We ran LDA on Hg₂WMoN₄ [P6̄m2] and found that its computed E_gap is 0.00 eV.

We ran MACE-MPA-0 (machine-learned potential) on L12 Ni₃Pd and found that its average volume per atom is 12.1 Å³/atom.

We ran HSE06 on Y₃Rh₂Ag [P4/mmm] (remark: doubtful: it includes the strain energy of another functional's geometry) and found that its heat of formation is -0.82 eV/atom.

We ran PBEsol+D3(BJ) on In2Al2P3As [P-4m2] (+3% uniaxial strain along [110]) and found that its E(ε) − E(0) is 4.422 meV/atom and its σ (uniaxial, tension positive) is 2.162 GPa.

When ScGaAl₂N₄ [P3m1] (uniaxial strain ε = -1% along [0001]) is calculated with r2SCAN0, the computed E_gap is 5.16 eV.

When Sr₂CoZnO₂Se₂ [P3m1] (uniaxial strain ε = -1.5% along [112̄0]) is calculated with HSE06 (remark: not the ground state), the average volume per atom is 20.6 Å³/atom.

We ran PBEsol on YAlF₆ [Fm3̄m] and found that its average volume per atom is 15.7 Å³/atom.

We ran LDA+SOC on gallium monosulfide (GaS) [R3̄m] (uniaxial strain ε = -3% along [112̄0]) and found that its computed E_gap is 1.51 eV. Experiment gives GaS (3-layer polytype, R-3m) a band gap of 2.55 eV (film, room-temperature photoluminescence).

We ran HSE06 on Ga3P2As [I-4m2] and found that its computed E_g (direct) is 2.199 eV.

When HfW₂TiO₈ [Cmmm] is calculated with r2SCAN, the frequency of the lowest Γ-point optical mode (negative values denote imaginary frequencies) is -200.0 1/cm.

We ran HSE06 on Cs2NiPdCoS4 [C2/m] and found that its theoretical density is 4.376 g/cm3, its average nearest-neighbor distance ⟨d_NN⟩ is 2.527 Å, its a is 6.149 Å, its length of lattice vector b is 15.02 Å, its unit-cell parameter c is 5.884 Å and its conventional unit cell angle β is 120.3 °.

We ran r2SCAN on nickel monoaluminide (NiAl) [Pmmn] and found that its frequency of the lowest Γ-point optical mode (negative values denote imaginary frequencies) is 139.4 1/cm, its dimensionless electron–phonon coupling λ_el-ph is 0.226 and its electron mean free path (EMFP) at 300 K is 13.14 nm.

We ran r2SCAN on AgSc2Au [Fm-3m] and found that its density of states N(E) averaged over approximately E_F ± 0.2 eV is 0.666 states/eV per atom, its mean Fermi velocity ⟨v_F⟩ is 4.779 10⁵ m/s, its directionally averaged bare plasma frequency is 4.782 eV and its directionally averaged resistivity–mean free path product is 11.50 10⁻¹⁶ Ω m².

We ran r2SCAN on KNaZrCl₆ [I4̄] and found that its average electronic part of the relative permittivity is 2.848, its polarization-averaged long-wavelength refractive index is 1.688 and its refractive index difference n_e − n_o is -0.004.

We ran PBEsol on Hg₃Zn₅S₅Se₃ [P3m1] ((0001) in-plane biaxial strain of -1.2%) (remark: without LO-TO splitting) and found that its top zone-centre optical mode is 327 1/cm.

When Mn3V2O8 [P-1] (on the lattice of Zn3V2O8) is calculated with vdW-DF-cx, the magnetic moment per atom is 1.15 μB per atom.